Simulation summary

PET-OMat-S (machine-learned potential) gives UFe4Si4 (I4/m) (+1.2% (001) biaxial strain) (remark: not the ground state) an atomic volume of 14.0 Å³ per atom. PBEsol predicts that PuSi2 (plutonium disilicide) (Cmmm) has an atomic volume of 17.7 Å³ per atom. Experiment gives PuSi2 (I41/amd) a volume of 17.99 Å³/atom (diffraction). PBEsol predicts that CoNi4Ag3 (P4mm) (-1.5% (100) biaxial strain) has an atomic volume of 12.6 Å³ per atom. TM predicts that Mg2Pd5Ag3Au2 (Cm) has an atomic volume of 15.8 Å³ per atom. r2SCAN gives ordered MnHgSe0.5Te1.5 (P3m1) an atomic volume of 32.4 Å³ per atom. MACE-MPA-0 (machine-learned potential) gives BaPbHfNbO6 (P4/nmm) an atomic volume of 14.4 Å³ per atom. HSE06 predicts that Ba2HfOS3 (Immm) (+1% (001) biaxial strain) has an atomic volume of 24.3 Å³ per atom. PBEsol predicts that Co5Fe2 (C2/m) has an atomic volume of 10.6 Å³ per atom.